With DD-r2SCANH, we obtain for HT-clinoenstatite magnesium metasilicate a theoretical band-gap energy of 8.88 eV. Experimentally, MgSiO3 (enstatite, Pbca) has a band gap of 8.8 eV (300 K, normal-incidence specular reflectance).
Calculations on Ca3InN3 (space group P63/m) with HSE06 yield a theoretical band-gap energy of 1.45 eV.
With DD-RSH-CAM with spin-orbit coupling, we obtain for CaLaAlO4 (space group P2_12_12_1) a theoretical band-gap energy of 6.88 eV.
With r2SCAN+rVV10, we obtain for Y2Se (space group Cmcm) a theoretical band-gap energy of 0.00 eV.
Calculations on InGa28Al3O48 (space group P1) with r2SCANh yield a theoretical band-gap energy of 4.11 eV.
With DD-r2SCANH with spin-orbit coupling, we obtain for CaGaO(BO3) (space group Ccc2) a theoretical band-gap energy of 7.98 eV.
With HSE06, we obtain for Mg4HgS5 (space group Cmc2_1) a theoretical band-gap energy of 3.00 eV.
Calculations on Cu2ZnSnTe2Se2 (space group C2) with HSE06 yield a theoretical band-gap energy of 0.67 eV.
Calculations on SrCu2O2 (space group I4_1/amd) with an optimally tuned hybrid with spin-orbit coupling yield a theoretical band-gap energy of 3.70 eV. In experiments on SrCu2O2 (I41/amd), the optical gap is 3.3 eV (tetragonal, direct, approximate).
With HSE06, we obtain for ZrMoO4 (space group I41/amd) a theoretical band-gap energy of 3.20 eV.
Calculations on MgSiAsP (space group I2_12_12_1) with HSE06 yield a theoretical band-gap energy of 1.85 eV.
With HSE06, we obtain for Cd5ZnO6 (space group P31m) a theoretical band-gap energy of 1.23 eV. Experiment gives Cd5ZnO6 (alloy, Fm-3m) an optical gap of 2.88 eV (film, optical absorption).
With HSE06, we obtain for AgCuZnGeTe4 (space group I-4) a theoretical band-gap energy of 0.35 eV.
Calculations on Sc4Al2O9 (space group P21/c) with HSE06 yield a theoretical band-gap energy of 6.23 eV.
With DD-r2SCANH with spin-orbit coupling, we obtain for BiScO4 (space group Cmmm) a theoretical band-gap energy of 2.26 eV.
Calculations on Y3GaN2 (space group P6_3/mmc) with r2SCAN+rVV10 yield a theoretical band-gap energy of 0.00 eV.
With G0W0 with spin-orbit coupling, we obtain for Ag2BeSiS4 (space group I-4) a theoretical band-gap energy of 3.56 eV.
With HSE06, we obtain for Ag2VO2(PO4) (space group C2/m) a theoretical band-gap energy of 3.27 eV.
Calculations on Hg2Tl2Te (space group R-3m) with HSE06 yield a theoretical band-gap energy of 0.00 eV.
Calculations on defect chalcopyrite cadmium gallium telluride (space group I-4) with an optimally tuned hybrid with spin-orbit coupling yield a theoretical band-gap energy of 1.92 eV.
Calculations on CaSc17B36 (space group R-3m) with r2SCAN yield a theoretical band-gap energy of 0.00 eV.
Calculations on Cu2SiS3 (space group Cmc2_1) with HSE06 yield a theoretical band-gap energy of 2.50 eV. Experiment gives Cu2SiS3 (phase not stated) a band gap of 2.56 eV.
With r2SCAN+rVV10, we obtain for PbTeSe3 (space group P21/c) a theoretical band-gap energy of 1.10 eV.
With DD-r2SCANH with spin-orbit coupling, we obtain for Sb4Te3Se3 (space group Pmc2_1) a theoretical band-gap energy of 0.93 eV. In experiments on Sb2Se1.5Te1.5 (alloy), the optical gap is 0.09 eV (optical properties).
Calculations on AgMg2InTe4 (space group I-42m) with HSE06 yield a theoretical band-gap energy of 2.01 eV.
Calculations on Sc2CdN (space group P63/mmc) with r2SCAN yield a theoretical band-gap energy of 0.00 eV.
With HSE06, we obtain for IrSi7O16 (space group C2) a theoretical band-gap energy of 2.68 eV.
Calculations on L-antimony(III) oxide fluoride (space group Pnma) with r2SCAN yield a theoretical band-gap energy of 3.61 eV.
Calculations on Cu3TaTeSe2S (space group Cm) with HSE06+D3 yield a theoretical band-gap energy of 2.12 eV.
Calculations on tricobalt nitride (space group P6_322) with r2SCAN yield a theoretical band-gap energy of 0.00 eV.
Calculations on Cd2SnGeP4 (space group I-4) with an optimally tuned hybrid with spin-orbit coupling yield a theoretical band-gap energy of 1.40 eV.
With HSE06, we obtain for GeMoO2 (space group R-3m) a theoretical band-gap energy of 0.00 eV.